Sr2HfSnO6 (#12) | DFT-PBEsol | volume: 13.4 Å³ per atom
Sn5Si7 (P3m1) | hybrid DFT (HSE06) | computed smallest direct gap: 0.354 eV
CdRuP2 (R3m) | DFT-PBE | density of states within about 0.2 eV of the Fermi level: 0.808 states/eV per atom | mean Fermi velocity: 3.667 10⁵ m/s
ordered In0.25Ga0.5Al0.25Sb (#1) | PET-OMat-S (machine-learned potential) | volume: 31.6 Å³ per atom
orthorhombic tridymite (silicon dioxide) (#20), +0.75% [100] uniaxial strain | non-SCC DFTB (tight binding) | energy relative to the unstrained cell: 0.109 meV/atom | uniaxial stress, positive in tension: 0.346 GPa
Pd2Si (palladium silicide) (#58) | DFT (r2SCAN) | density of states within about 0.4 eV of the Fermi level: 0.409 states/eV per atom
ordered Ga0.75Al0.25Sb (#8), (001) biaxial strain, ε∥ = +2.4%, ε⊥ = 0 | MACE-MPA-0 (machine-learned potential) | energy relative to the unstrained cell: 11.89 meV/atom | mean in-plane stress, positive in tension: 2.524 GPa
GaAlP2 (R3m) | r2SCAN+rVV10 (remark: doubtful: it includes the strain energy of another functional's geometry) | formation energy: -0.62 eV per atom
InGaZnO4 (IGZO) (#160), (0001) biaxial strain, ε∥ = +2%, ε⊥ = 0 | DFT-PBEsol | mean in-plane stress, positive in tension: 7.025 GPa
ordered Ge1.5Si1.5N4 (#6), -0.5% isotropic strain within the (100) plane | DFT-PBEsol | electron effective mass: 0.38 electron masses
Ti3W3Al2C4 (#156) | SCAN | density of states within about 0.4 eV of the Fermi level: 0.445 states/eV per atom
BaTiO3 (Amm2), -2.4% biaxial strain in the (001) plane | GW (G₀W₀@PBE) | computed smallest direct gap: 3.738 eV; vs expt.: unstrained BaTiO3 (tetragonal, P4mm): smallest direct gap 3.05 eV (single crystal, 298 K, from k^2 extrapolation, optical absorption edge)
ordered Sc0.5Ga0.5N (#12) | DFT-PBEsol | formation energy: -1.12 eV per atom
SnGePb3 (#8) | DFT-PBEsol | mean distance from the Pb site to its 4 nearest neighbours: 2.905 Å
C1b NiMnSb | CHGNet 0.3.0 (machine-learned potential) | longitudinal speed of sound in a polycrystal: 4.026 km/s | transverse speed of sound in a polycrystal: 1.822 km/s | elastic Debye temperature: 236.4 K; vs expt.: Debye temperature 312 K (bulk, from wave vector dependent scattering, inelastic neutron scattering)
LiBiSe3 (R-3c) | DFT (r2SCAN) | density of states within about 0.2 eV of the Fermi level: 0.596 states/eV per atom
ScInN2 (R-3m), +0.8% uniaxial strain along [0001] | DFT-PBEsol | lattice constant a: 3.247 Å | lattice constant c: 15.69 Å | density: 6.530 g/cm³ | mean distance to the nearest neighbour: 2.267 Å | shortest distance from Sc to its first shell of neighbours: 2.248 Å | longest distance from Sc to its first shell of neighbours: 2.248 Å
MgCdZnTe3 (#156) | DFT-PBE | lowest optical phonon at the zone centre (negative if imaginary): 29.68 cm⁻¹
CdMnSeTe (Cm), -0.75% uniaxial strain along [100] | DFT (r2SCAN) | largest spin moment on one atom: 4.163 μB
KFeVF6 (#74) | DFT (r2SCAN) | largest spin moment on one atom: 3.760 μB
YScIn2N4 (#74), Imma ordering, 62% unlike pairs | AM05 (remark: doubtful: the gap is so narrow that the bands may be inverted) | electron effective mass: 0.10 electron masses
Mg5Zn2O7 (R-3m), -2.25% uniaxial strain along [11-20], other dimensions held | DFT-PBEsol | hole mass (harmonic mean over directions): 1.087 m_e | energy relative to the unstrained cell: 5.287 meV/atom | uniaxial stress, positive in tension: -7.845 GPa
EuScMn4P4 (#10), +1.6% [010] uniaxial strain | DFT-PBEsol | lattice constant a: 6.368 Å | lattice constant b: 3.796 Å | lattice constant c: 6.396 Å | density: 5.806 g/cm³ | mean distance to the nearest neighbour: 2.334 Å | shortest distance from P to its first shell of neighbours: 2.219 Å
anatase-type zirconium oxide | TASK | computed band gap: 5.21 eV; vs expt.: ZrO2 (P21/c): band gap 5.3 eV
ordered In0.25Ga0.25Al0.5P (#160), -2% isotropic strain within the (0001) plane | PET-OMAD-S (machine-learned potential) | volume: 20.9 Å³ per atom
LiScAuSn (#216) | DFT (LDA) | computed band gap: 0.00 eV
AgCuAl (#107) | PET-OMat-S (machine-learned potential) | formation energy: -0.11 eV per atom
ordered In0.5Sc0.25Al0.25N (#8) | AM05 | volume: 13.8 Å³ per atom
PbBr2, sheet | HSE06@PBE | ionization energy: 7.49 eV
vanadium dioxide(B) (#12), +2% isotropic strain within the (100) plane | MACE-MPA-0 (machine-learned potential) | energy relative to the unstrained cell: 6.020 meV/atom | mean in-plane stress, positive in tension: 3.927 GPa
perovskite europium titanium oxide (#221), at 3 GPa | DFT-PBEsol | magnetic moment: 1.37 μB per atom; vs expt.: EuTiO3 (I4/mcm) at ambient pressure: saturation moment per atom 1.386 μB (powder, in a saturating field, 1.3 K, saturation magnetisation above 1.4 T)
ordered CdSe0.5Te0.5 (#156) | PET-OMat-S (machine-learned potential) | energy relative to the R3m structure: 1.01 meV/atom